Simulation summary

compound, symmetry, theory, result, expt.
Ta2C3, Pnma, PET-OMAD-S (machine-learned potential), G_Hill 182.1 GPa; Young's modulus (Voigt–Reuss–Hill average) 437.6 GPa; Poisson's ratio (Voigt–Reuss–Hill average) 0.202; longitudinal sound velocity vl (polycrystalline) 6.263 km s⁻¹; isotropic aggregate VS 3.829 km s⁻¹; Debye temperature derived from elastic moduli 572.2 K, -
In2ScAlN4, I-4, MACE-MPA-0 (machine-learned potential), G_Hill 52.55 GPa; Young's modulus (Voigt–Reuss–Hill average) 138.4 GPa; C11 169.8 GPa; C12 106.4 GPa; C13 102.9 GPa; C33 170.4 GPa, -
In3GaAs3Sb, Pm, PET-OMAD-S (machine-learned potential), G_Hill 24.17 GPa; Young's modulus (Voigt–Reuss–Hill average) 62.62 GPa; Poisson's ratio (Voigt–Reuss–Hill average) 0.295; empirically predicted hardness HV 3.650 GPa; longitudinal sound velocity vl (polycrystalline) 3.866 km s⁻¹; isotropic aggregate VS 2.084 km s⁻¹, -
Ga6AlP2As5, Cm, SevenNet-l3i5 (machine-learned potential), G_Hill 32.89 GPa; Young's modulus (Voigt–Reuss–Hill average) 84.37 GPa; Poisson's ratio (Voigt–Reuss–Hill average) 0.282; empirically predicted hardness HV 4.967 GPa; longitudinal sound velocity vl (polycrystalline) 4.862 km s⁻¹; isotropic aggregate VS 2.677 km s⁻¹, -
NbSiC2, P3m1, PET-MAD-S 1.6 (machine-learned potential), G_Hill 103.0 GPa; Young's modulus (Voigt–Reuss–Hill average) 263.3 GPa; C11 350.2 GPa; C12 90.00 GPa; C13 126.9 GPa; C33 409.9 GPa, -
cubic Mg2Sn, -, DFT-LDA, G_Hill 30.13 GPa; Young's modulus (Voigt–Reuss–Hill average) 74.52 GPa; C11 81.34 GPa; C12 30.08 GPa; C44 33.56 GPa; Poisson's ratio (Voigt–Reuss–Hill average) 0.237, "shear modulus 34.2 GPa (single crystal, isotropic average of measured single-crystal elastic constants), C11 82.4 GPa (sound velocities), C12 20.8 GPa (sound velocities), C44 36.6 GPa"
HfSnSi2O8, I-4m2, SevenNet-0+D3(BJ) (machine-learned potential), G_Hill 95.20 GPa; Young's modulus (Voigt–Reuss–Hill average) 248.1 GPa; C11 380.8 GPa; C12 68.00 GPa; C13 142.7 GPa; C33 442.8 GPa, -
NbMo2N3, P-3m1, MACE-MPA-0 (machine-learned potential), G_Hill 183.2 GPa; Young's modulus (Voigt–Reuss–Hill average) 473.5 GPa; C11 599.1 GPa; C12 263.9 GPa; C13 223.3 GPa; C33 817.4 GPa, -